First-principles data

Task: estimate the optB86b-vdW result for CaGeI4 (Pmma).
Answer: formation energy from the elements -0.96 eV/atom

Task: estimate the rev-vdW-DF2 result for PtGa2Cl6 (Fm-3m).
Answer: formation energy from the elements -0.77 eV/atom

Task: estimate the DFT-HSE06 result for scandium tellurate (P-31m).
Answer: formation energy from the elements -2.42 eV/atom

Task: estimate the DFT-r2SCAN result for BaPbCl4 (I41/amd).
Answer: formation energy from the elements -2.16 eV/atom

Q: What does DFT-r2SCAN give for Sc2UO5F2 (P4/mmm)?
A: The formation energy from the elements is -3.50 eV/atom.

Q: What does r²SCAN+rVV10 give for mercurous sulfate (P1)?
A: The formation energy from the elements is -1.04 eV/atom.
Experimentally, Hg2SO4 (P2/c) has a formation enthalpy of -740 kJ/mol (298.15 K, CODATA evaluation of measurements).

Q: What does DFT-r2SCAN give for CaTh2N2F4 (I4/mmm)?
A: The formation energy from the elements is -3.49 eV/atom.

Q: What does r²SCAN+rVV10 give for Th2Al (I4/mcm)?
A: The formation energy from the elements is -0.24 eV/atom.